DFT results

Within r²SCAN, a (100)-oriented monoclinic ordered Sn0.2Ge0.8 surface in C2/m (hydrogen-terminated film, 6.1 Å thick) is found to have an electron affinity of 3.6 eV. When MoTe2 (P63/mmc) is measured, the electron affinity is 4.14 eV (film, 5.6 nm, UPS valence edge combined with the Tauc gap). A sheet of 2H-MoTe2 in P63/mmc (3 layers) was studied in rSCAN, where its electron affinity equals 4.0 eV. Within DFT-LDA, a 2D sheet of hexagonal PbZnTe2 in P63mc (3-layer) (remark: doubtful) is found to have an electron affinity of 4.3 eV. a (11-20)-oriented trigonal GaAlPAs surface in P3m1 (t_film = 9.8 Å) was studied in DFT-LDA, where its electron affinity equals 4.1 eV. a (11-20)-oriented rhombohedral CdMnSe2 surface in R3m (t_film = 8.6 Å) was studied in GGA-PBEsol, where its electron affinity equals 4.4 eV. In the lab, TiO2 (rutile, P42/mnm) shows an electron affinity of 3.9 eV (approximate). Within WC, the (100) surface of rutile TiO2 in P42/mnm (6.9 Å film) is found to have an electron affinity of 5.6 eV. Within GGA-PBEsol, a (100)-oriented orthorhombic KC surface in Immm (t_film = 11.7 Å) is found to have an electron affinity of 0.9 eV. In experiments on MoO3 (Pnma), the electron affinity is 6.4 eV. A 2D sheet of ε-molybdic oxide (1L) was studied in r²SCAN, where its electron affinity equals 6.6 eV. Within r²SCAN, a (110)-oriented tetragonal Y2Sc3N5 surface in I4/mmm (t_film = 9.3 Å) is found to have an electron affinity of 2.9 eV. A sheet of Ga2TeS was studied in HSE06@PBE (remark: doubtful), where its electron affinity equals 3.9 eV. Within GGA-PBE, a (100)-oriented tetragonal CdHfAs2O8 surface in I-4m2 (t_film = 3.4 Å) is found to have an electron affinity of 4.9 eV. The (101) surface of Li2PdH4 in I4/mmm (7.4 Å film) was studied in GGA-PBE, where its electron affinity equals 3.5 eV. Within HSE06@PBE, a (001) film of Sr2PdO3 (about 13 Å thick, with Ba for the outermost Sr) is found to have an electron affinity of 1.5 eV. A 2D sheet of germanium dibromide was studied in HSE, where its electron affinity equals 3.8 eV. A 2D sheet of hexagonal ordered In0.5Ga0.5Se in P63mc (1L) was studied in HSE06@PBE (remark: doubtful), where its electron affinity equals 3.9 eV. The (11-20) surface of Cd2SSe in P3m1 (6.4 Å film) was studied in DFT-LDA, where its electron affinity equals 4.3 eV. Within HSE06@PBE, a 2D sheet of rhombohedral bismuth iodide (3-layer) is found to have an electron affinity of 3.7 eV. a (11-20)-oriented rhombohedral CdHgSSe surface in R3m (t_film = 6.4 Å) was studied in HSEsol, where its electron affinity equals 4.2 eV. As measured, GeSe (Pnma) has an electron affinity of 4.27 eV (ionisation energy less the band gap). Within DFT-LDA, a 2D sheet of orthorhombic germanium monoselenide (2-layer) is found to have an electron affinity of 3.7 eV. Within HSE06@PBE, a (11-20)-oriented rhombohedral ordered K2Se0.5Te0.5 surface in R-3m (t_film = 11.1 Å) is found to have an electron affinity of 1.8 eV. Experimentally, Cs2O (R-3m) has an electron affinity of 0.6 eV. Within revPBE, the (11-20) surface of Cs2O in R-3m (10.7 Å film) is found to have an electron affinity of 1.3 eV. Within GGA-PBE, a (10-10)-oriented hexagonal lithium zinc antimonide surface (t_film = 15.5 Å) is found to have an electron affinity of 3.9 eV. Within RPBE, a (10-10)-oriented rhombohedral ordered Sc0.5Al0.5N surface in R-3m (t_film = 3.5 Å) is found to have an electron affinity of 2.5 eV. In the lab, the (10-10) surface of GaN (P63mc) shows an electron affinity of 4.06 eV ((10-10) face, scanning tunnelling spectroscopy in vacuum). Within r2SCAN+D4, the (10-10) surface of wurtzite GaN in P63mc (8.3 Å film) is found to have an electron affinity of 3.9 eV. a (11-20)-oriented hexagonal ordered MgS0.25Se0.75 surface in P-6m2 (t_film = 4.5 Å) was studied in GGA-PBEsol, where its electron affinity equals 3.3 eV. A sheet of Bi2InSbTe6 in Cm (1 layer) was studied in HSE (remark: doubtful), where its electron affinity equals 4.4 eV. Within vdW-DF-C09, a (100)-oriented orthorhombic ordered Zr0.5Ti0.5O2 surface in Pmn21 (t_film = 3.9 Å) is found to have an electron affinity of 3.2 eV. A 2D sheet of ScSbTe3 was studied in DFT-LDA, where its electron affinity equals 5.1 eV. A Fe-on-Mo substitution in a sheet of molybdenum diselenide (Fe doping level: 25%) was studied in GGA-PBEsol, where its electron affinity equals 4.6 eV. The (110) surface of SnSSe in I41md (5.3 Å film) was studied in GGA-PBEsol, where its electron affinity equals 4.7 eV. Experiment gives PbS (Fm-3m) an electron affinity of 4.6 eV (300 K). The (001) surface plane of galena (lead sulphide) (t_film = 18.1 Å) was studied in HSE06@PBE, where its electron affinity equals 3.3 eV. A neutral vacant Se site (next to 2 Bi and 1 Sc) in a sheet of ScBiSSeTe (20-atom host supercell) was studied in HSE (remark: doubtful), where its electron affinity equals 4.6 eV.